Computed values

Within HISS, Cd at the Ag position (CdAg) in intermetallic Zr2AuAg (I4/mmm) (site fraction 1/8) is found to have a N(E) within ~0.4 eV of E_F of 0.868 states/eV per atom. A sheet of InSbSe3 (P3m1) (3 layers) was studied in HSE06+D3, where its calculated E_g (direct) equals 0.795 eV. Experiment gives bulk InSbSe3 (Pnma) a band gap of 0.92 eV (optical measurement). Au at the Zn position (AuZn) in zinc nickel gallium oxide ZnNiGaO4 (Imma) (site fraction 1/4) was studied in DFT-HSE06, where its total spin moment per cell equals 3 μB and its maximum site-projected spin moment equals 1.322 μB. K substituting for Y (8-fold site) in Y5Ge3 (P63/mcm) (1 in 20) was studied in DFT-r2SCAN, where its substitution energy equals 2.10 eV.